Simulation summary

PtNi4Hf in F-43m by r2SCAN, from the Fermi surface -> average Drude plasma frequency 3.11 eV
PaLaO4(01-12) surface in R-3m by DFT (PBEsol) -> ionization energy 6.05 eV
Ni4La in R-3m by DFT (PBEsol) (remark: the magnetic order is undecided) -> magnetization M 0.15 Bohr magnetons per atom
Ta6W5Sn2 in P4/mmm, compare: mixture by RPBE -> RPBE equilibrium volume 18.87 Å³/atom, formation energy computed using the RPBE functional -0.040 eV/atom
ordered Ru4Al2Ge1.5Si1.5 in P4mm by r2SCAN meta-GGA -> bulk modulus K 208 GPa
luzonite Cu3AsS4 by HSEsol -> calculated E_g (direct) 1.24 eV, calculated E_g^SOC 1.11 eV, mass density 4.60 g/cm³, formation energy with respect to competing phases -33 meV/atom [expt.: band gap 1.2 eV, density 4.478 g/cm³ (luzonite, X-ray density)]
tetragonal bismuth oxychloride in P4/nmm by r2SCAN meta-GGA -> magnetization M 0.00 Bohr magnetons per atom
GaCo35ScY11B24 in Cm by r2SCAN meta-GGA -> E_form -0.39 eV/atom